First-principles data

Cd6Zn3HgSe2Te8 [C2] by Stillinger-Weber (force field) => shear modulus (Hill average) 20.99 GPa, Young's modulus (Hill average) 54.88 GPa, highest zone-centre vibration of the computed cell 262.2 cm⁻¹, energy of mixing from Cd3Hg2SeTe4 and Cd3Zn2SeTe4 in the I-4m2 structure 0.809 meV/atom, Poisson's ratio (Hill average) 0.308, longitudinal speed of sound in a polycrystal 3.535 km/s
Ga7AlSb3As5 [Pm] by PET-MAD-S 1.6 (machine-learned potential) => shear modulus (Hill average) 36.65 GPa, Young's modulus (Hill average) 90.99 GPa, highest zone-centre vibration of the computed cell 337.4 cm⁻¹
HfTi5N6 [C2/m] by MACE-MPA-0 (machine-learned potential) => shear modulus (Hill average) 150.2 GPa, Young's modulus (Hill average) 374.4 GPa, Poisson's ratio (Hill average) 0.246, longitudinal speed of sound in a polycrystal 8.004 km/s, transverse speed of sound in a polycrystal 4.643 km/s, elastic Debye temperature 712.8 K
diamond-cubic Ge [Fd-3m] by LDA => shear modulus (Hill average) 47.42 GPa, Young's modulus (Hill average) 115.7 GPa, elastic constant C11 114.9 GPa, elastic constant C12 45.96 GPa, elastic constant C44 58.72 GPa, Poisson's ratio (Hill average) 0.220 [observed: shear modulus = 54.5 GPa (isotropic aggregate from single-crystal elastic constants), Young's modulus = 131.6 GPa (isotropic aggregate from single-crystal elastic data), C11 = 124 GPa (diamond, 298 K, ultrasound), C12 = 48.3 GPa (diamond, 300 K), C44 = 67.1 GPa (at room temperature, by ultrasonic waves, on a single crystal), Poisson's ratio = 0.28]
HfTi2N3 [P-3m1] by SevenNet-l3i5 (machine-learned potential) => shear modulus (Hill average) 128.1 GPa, Young's modulus (Hill average) 330.8 GPa, elastic constant C11 417.3 GPa, elastic constant C12 176.6 GPa, elastic constant C13 191.9 GPa, elastic constant C33 419.9 GPa
Si6Sn5Ge [Cm] by PET-OMat-S (machine-learned potential) => shear modulus (Hill average) 36.14 GPa, Young's modulus (Hill average) 89.05 GPa, highest zone-centre vibration of the computed cell 437.7 cm⁻¹, energy of mixing from SiGe and SiSn in the Cm structure -8.134 meV/atom, Poisson's ratio (Hill average) 0.232, Vickers hardness (empirical estimate) 5.458 GPa
InSc2GaO6 [R3] by MACE-MPA-0 (machine-learned potential) => shear modulus (Hill average) 72.60 GPa, Young's modulus (Hill average) 190.2 GPa, elastic constant C11 281.7 GPa, elastic constant C12 138.4 GPa, elastic constant C13 104.0 GPa, elastic constant C33 249.8 GPa
CsSbO3 [Pm-3m] by PBEsol => shear modulus (Hill average) 93.46 GPa, Young's modulus (Hill average) 225.4 GPa, elastic constant C11 246.3 GPa, elastic constant C12 68.54 GPa, elastic constant C44 96.63 GPa, Poisson's ratio (Hill average) 0.206
cubic perovskite CsHgCl3 by PBE (remark: doubtful) => shear modulus (Hill average) 9.63 GPa, Young's modulus (Hill average) 25.93 GPa, elastic constant C11 41.68 GPa, elastic constant C12 21.12 GPa, elastic constant C44 9.23 GPa, Poisson's ratio (Hill average) 0.345
Cd4Zn2Te3S3 [C2] by Stillinger-Weber (force field) => shear modulus (Hill average) 28.37 GPa, Young's modulus (Hill average) 73.29 GPa, highest zone-centre vibration of the computed cell 409.3 cm⁻¹, energy of mixing from Cd2ZnTe3 and Cd2ZnS3 in the C2 structure 38.48 meV/atom, Poisson's ratio (Hill average) 0.292, longitudinal speed of sound in a polycrystal 4.246 km/s
zinc-blende InAs [F-43m] by PET-OMat-S (machine-learned potential) => shear modulus (Hill average) 26.13 GPa, Young's modulus (Hill average) 66.55 GPa, elastic constant C11 72.16 GPa, elastic constant C12 37.37 GPa, elastic constant C44 34.33 GPa, Poisson's ratio (Hill average) 0.274 [observed: shear modulus = 28 GPa, Young's modulus = 76 GPa (polycrystal), C11 = 83.3 GPa, C12 = 45.26 GPa (zinc blende, 300 K), C44 = 39.59 GPa, Poisson's ratio = 0.3]
Cd2Sn2AsP3 [C2] by PBE => shear modulus (Hill average) 27.02 GPa, Young's modulus (Hill average) 69.51 GPa, highest zone-centre vibration of the computed cell 317.4 cm⁻¹, energy of mixing from CdSnAs2 and CdSnP2 in the I-42d structure 2.778 meV/atom, Poisson's ratio (Hill average) 0.286, longitudinal speed of sound in a polycrystal 4.311 km/s
Bi3SbS3Te3 [Cm] by PET-OMat-S (machine-learned potential) => shear modulus (Hill average) 8.70 GPa, Young's modulus (Hill average) 21.32 GPa
Ta2Mo3 [Fmmm] by MACE-MPA-0 (machine-learned potential) => shear modulus (Hill average) 92.95 GPa, Young's modulus (Hill average) 251.2 GPa
Pb2AlGa3O8 [P1] by SevenNet-l3i5 (machine-learned potential) => shear modulus (Hill average) 30.78 GPa, Young's modulus (Hill average) 78.39 GPa, highest zone-centre vibration of the computed cell 784.8 cm⁻¹, energy of mixing from PbGa2O4 and PbAl2O4 in the Ama2 structure 3.761 meV/atom, Poisson's ratio (Hill average) 0.273, longitudinal speed of sound in a polycrystal 4.075 km/s
Ge3Si5C5Sn3 [Pm] by MACE-MPA-0 (machine-learned potential) => shear modulus (Hill average) 39.37 GPa, Young's modulus (Hill average) 105.0 GPa, Poisson's ratio (Hill average) 0.333, Vickers hardness (empirical estimate) 5.945 GPa
FePtNi6 [Fm-3m] by PET-OMat-S (machine-learned potential) => shear modulus (Hill average) 93.38 GPa, Young's modulus (Hill average) 239.8 GPa, highest zone-centre vibration of the computed cell 286.1 cm⁻¹, energy of mixing from PtNi3 and FeNi3 in the Pm-3m structure 13.19 meV/atom, Poisson's ratio (Hill average) 0.284, longitudinal speed of sound in a polycrystal 5.358 km/s
L12 AlCu3 by PET-OMat-S (machine-learned potential) => shear modulus (Hill average) 46.47 GPa, Young's modulus (Hill average) 123.5 GPa, energy of mixing from Al and Cu in the Fm-3m structure -183.6 meV/atom, Poisson's ratio (Hill average) 0.329, longitudinal speed of sound in a polycrystal 5.003 km/s, transverse speed of sound in a polycrystal 2.527 km/s [observed: AlCu3 (bcc, Im-3m): Young's modulus = 81.4 GPa (polycrystal, 873 K)]
NaLiCr2F8 [Immm] by PBEsol => shear modulus (Hill average) 25.05 GPa, Young's modulus (Hill average) 63.97 GPa, highest zone-centre vibration of the computed cell 565.1 cm⁻¹, largest spin moment on one atom 2.315 μB, energy of mixing from LiCrF4 and NaCrF4 in the P2/m structure 9.406 meV/atom
Hf3ZrO8 [P1] by MACE-MPA-0+D3(BJ) (machine-learned potential) => shear modulus (Hill average) 106.3 GPa, Young's modulus (Hill average) 273.8 GPa, highest zone-centre vibration of the computed cell 706.2 cm⁻¹, energy of mixing from HfO2 and ZrO2 in the Pca21 structure 1.898 meV/atom, Poisson's ratio (Hill average) 0.288, longitudinal speed of sound in a polycrystal 6.189 km/s
InMo7 [Im-3m] by PET-OMat-S (machine-learned potential) => shear modulus (Hill average) 76.87 GPa, Young's modulus (Hill average) 206.1 GPa, elastic constant C11 294.6 GPa, elastic constant C12 176.3 GPa, elastic constant C44 91.56 GPa, highest zone-centre vibration of the computed cell 279.9 cm⁻¹
SnSi5 [Imm2] by PBEsol => shear modulus (Hill average) 51.91 GPa, Young's modulus (Hill average) 128.5 GPa, Poisson's ratio (Hill average) 0.238, Vickers hardness (empirical estimate) 7.838 GPa, longitudinal speed of sound in a polycrystal 6.823 km/s
WMo2Si6 [C222] by PET-MAD-S 1.6 (machine-learned potential) => shear modulus (Hill average) 139.2 GPa, Young's modulus (Hill average) 334.6 GPa, Poisson's ratio (Hill average) 0.202, longitudinal speed of sound in a polycrystal 7.014 km/s, transverse speed of sound in a polycrystal 4.288 km/s, elastic Debye temperature 595.6 K
NaLiTaNbO6 [R3] by PBEsol => shear modulus (Hill average) 38.22 GPa, Young's modulus (Hill average) 99.55 GPa, elastic constant C11 211.6 GPa, elastic constant C12 112.7 GPa, elastic constant C13 23.75 GPa, elastic constant C33 102.4 GPa
ScInN2 [P3m1] by PET-OMAD-S (machine-learned potential) => shear modulus (Hill average) 33.95 GPa, Young's modulus (Hill average) 91.71 GPa, elastic constant C11 223.6 GPa, elastic constant C12 130.5 GPa, elastic constant C13 113.1 GPa, elastic constant C33 86.12 GPa
CaZn3Pd2 [Cmmm] by PET-OMat-S (machine-learned potential) => shear modulus (Hill average) 37.54 GPa, Young's modulus (Hill average) 98.08 GPa, highest zone-centre vibration of the computed cell 233.5 cm⁻¹, energy of mixing from CaPd5 and CaZn5 in the P6/mmm structure -273.7 meV/atom, Poisson's ratio (Hill average) 0.306, longitudinal speed of sound in a polycrystal 4.399 km/s
HfZrCl8 [P2] by MACE-MPA-0+D3(BJ) (machine-learned potential) => shear modulus (Hill average) 7.35 GPa, Young's modulus (Hill average) 18.67 GPa, highest zone-centre vibration of the computed cell 388.2 cm⁻¹, Poisson's ratio (Hill average) 0.270
B3N2P [P3m1] by MACE-MPA-0 (machine-learned potential) => shear modulus (Hill average) 135.1 GPa, Young's modulus (Hill average) 345.3 GPa, elastic constant C11 372.7 GPa, elastic constant C12 132.1 GPa, elastic constant C13 203.3 GPa, elastic constant C33 626.2 GPa
Cu3Ru [Pm-3m] by PET-OMat-S (machine-learned potential) => shear modulus (Hill average) 55.85 GPa, Young's modulus (Hill average) 149.7 GPa, highest zone-centre vibration of the computed cell 229.3 cm⁻¹, energy of mixing from Cu and Ru in the Fm-3m structure 260.6 meV/atom, Poisson's ratio (Hill average) 0.340
TiNiSi4 [R-3m] by SevenNet-l3i5 (machine-learned potential) => shear modulus (Hill average) 34.97 GPa, Young's modulus (Hill average) 95.20 GPa, elastic constant C11 134.4 GPa, elastic constant C12 97.99 GPa, elastic constant C13 89.80 GPa, elastic constant C33 225.7 GPa
InGa2P2As [Imm2] by PBEsol => shear modulus (Hill average) 41.45 GPa, Young's modulus (Hill average) 104.6 GPa
W3MoS6Se2 [Cm] by SevenNet-l3i5+D3(BJ) (machine-learned potential) => shear modulus (Hill average) 29.55 GPa, Young's modulus (Hill average) 76.43 GPa, Poisson's ratio (Hill average) 0.293